Calculated properties

We ran PBEsol on Li2PdI6 (I4/mmm) and found that its density of states within about 0.2 eV of the Fermi level is 0.152 states/eV per atom.

We ran SCAN on fluorite-type PtSn2 (Fm-3m) and found that its calculated band gap is 0.00 eV.

When FePO4 (Pnma) is measured, the ordered moment is 4.15 μB (for Fe, at 2 K, by neutron diffraction, on a powder). When α-quartz-type FePO4 (P3121) is calculated with revTPSS (remark: not the ground state), the largest spin moment on one atom is 4.000 μB.

We ran PBEsol on CdZnW2O8 (P2) (+1.6% biaxial strain in the (100) plane) and found that its longest distance from Cd to its first shell of neighbours is 2.345 Å and its strain normal to the (100) plane is -1.615 %.